Q: What does PBEsol give for AlSb (P42/mnm) (remark: without LO-TO splitting)?
A: The highest Γ-point phonon frequency is 327 1/cm.
As measured, AlSb (F-43m) has a highest zone-centre phonon of 319 cm⁻¹ (infrared reststrahlen reflectivity).

Q: What does HSEsol give for InNaRb2Cl6 (Fm-3m)?
A: The lowest photon energy hν with α ≥ 10 μm⁻¹ is 5.656 eV, the reflectance (589 nm) is 6.494 %, the index of refraction at 589 nm is 1.684, the imaginary part of the refractive index at 589 nm is 0.000, the index of refraction at 193 nm is 1.765 and the imaginary part of the refractive index at 193 nm is 0.073.

Task: estimate the HISS result for Sr4As2ClBr (P2/m) (biaxially strained by +2% in the (100) plane).
Answer: calculated min. direct gap 2.266 eV

Task: estimate the PBEsol result for CuPtSr (P-6m2) (same cell size and shape as SrPtZn).
Answer: ab-plane electron-phonon resistivity at room temperature 5.999 μΩ·cm, c-axis electron-phonon resistivity at room temperature 18.08 μΩ·cm, electron-phonon mass enhancement parameter λ 0.136 and electron mean free path at room temperature 22.33 nm

Q: What does HSE06 give for Mo2Si (P-31m) (remark: without LO-TO splitting)?
A: The highest Γ-point phonon frequency is 467 1/cm.

Q: What does PET-OMAD-S (machine-learned potential) give for Zn3CdSeTe3 (R3m) (P = 2 GPa)?
A: The mean atomic volume is 27.0 Å³ per atom.

Q: What does HSE06 give for InNbTaC (P-6m2) (remark: without LO-TO splitting)?
A: The highest Γ-point phonon frequency is 668 1/cm.

Task: estimate the SevenNet-l3i5 (machine-learned potential) result for PdSeO4 (C2/c) (uniaxial [100] strain of +3.6%).
Answer: ΔE vs. the undeformed cell 1.230 meV per atom and axial stress under uniaxial loading (tensile positive) 0.702 GPa

Task: estimate the MACE-MPA-0 (machine-learned potential) result for Ta2CrIr (P4/mmm) (at 4 GPa).
Answer: mean atomic volume 15.1 Å³ per atom

Q: What does r²SCAN+SOC give for Zr4AsP (Imma)?
A: The formation enthalpy is -1.04 eV per atom.

Task: estimate the PBEsol result for ScGaCs2O4 (P2/m).
Answer: B_0 105 GPa

Q: What does vdW-DF-cx give for Al4Ru2Ti3Sc3 (I4/mmm)?
A: The electronic DOS in a window of about ±0.4 eV centered on the Fermi energy is 0.807 states/eV per atom.

Q: What does HSE06 give for Ti2BTe (R-3m) (same cell size and shape as Hf2BTe)?
A: The electronic DOS in a window of about ±0.2 eV centered on the Fermi energy is 0.555 states/eV per atom and the avg. Fermi velocity v_F is 3.854 10⁵ m/s.

Q: What does GAM give for WHf5 (P4/mmm)?
A: The calculated bandgap is 0.00 eV.

Q: What does SCAN+rVV10 give for As2S5 (Fdd2)?
A: The mean atomic volume is 27.5 Å³ per atom.

Task: estimate the HSE06 result for NiCaC (P42/mmc) (remark: without LO-TO splitting).
Answer: highest Γ-point phonon frequency 821 1/cm

Q: What does r2SCAN give for Ti2GeN (R-3m)?
A: The formation enthalpy is -1.22 eV per atom.

Task: estimate the r²SCAN+SOC result for Pb3SnC2Ge2 (Pmm2) (biaxially strained by -0.8% in the (001) plane).
Answer: mean atomic volume 23.9 Å³ per atom

Task: estimate the r2SCAN result for In2NiPd (P4/mmm).
Answer: formation enthalpy -0.34 eV per atom

Q: What does mBJ give for InCdCuS3 (Cm)?
A: The average electron effective mass is 0.19 mₑ.

Q: What does MACE-MPA-0 (machine-learned potential) give for Sn6Si5Ge (Cm)?
A: The formation enthalpy is 0.11 eV per atom.

Task: estimate the PBEsol result for NbPd6Ga (P4/mmm).
Answer: electronic DOS in a window of about ±0.2 eV centered on the Fermi energy 0.206 states/eV per atom, VRH shear modulus G 89.85 GPa, modulus of elasticity (Hill average) 235.1 GPa, C11 297.7 GPa, C12 160.9 GPa and C13 160.0 GPa

Q: What does r2SCAN give for Cs2O (Fm-3m) (same cell size and shape as Rb2O)?
A: The avg. NN distance r_NN is 2.927 Å and the mean distance between the cesium site and the 4 closest atoms is 2.927 Å.

Task: estimate the WC result for Heusler AlNi2Ta (biaxially strained by -0.5% in the (001) plane).
Answer: electronic DOS in a window of about ±0.2 eV centered on the Fermi energy 0.583 states/eV per atom and avg. Fermi velocity v_F 3.607 10⁵ m/s

Q: What does B1WC give for ordered Na2S0.5Se0.5 (P4/mmm)?
A: The calculated min. direct gap is 3.195 eV.

Task: estimate the OFR2 result for Ti2Hf2CN3 (Pmm2).
Answer: electronic DOS in a window of about ±0.2 eV centered on the Fermi energy 0.365 states/eV per atom

Task: estimate the PET-OMat-S (machine-learned potential) result for Co3PtMn4 (Im-3m).
Answer: B_0 207 GPa

Q: What does PBEsol give for MgZnO2 (I41/amd)?
A: The mean atomic volume is 9.5 Å³ per atom.

Q: What does AM05 give for BaGa4Si3 (P4/mmm)?
A: The mean atomic volume is 19.8 Å³ per atom.

Task: estimate the PET-MAD-S 1.6 (machine-learned potential) result for AgBaSb (I41md).
Answer: mean atomic volume 32.0 Å³ per atom
Experimentally, AgBaSb (P63/mmc) has a volume of 30.99 Å³/atom (diffraction).

Q: What does MACE-MPA-0 (machine-learned potential) give for Zr4CN3 (Pm-3m)?
A: The mean atomic volume is 12.4 Å³ per atom.

Task: estimate the LDA result for AuScGe (P63mc).
Answer: calculated bandgap 0.00 eV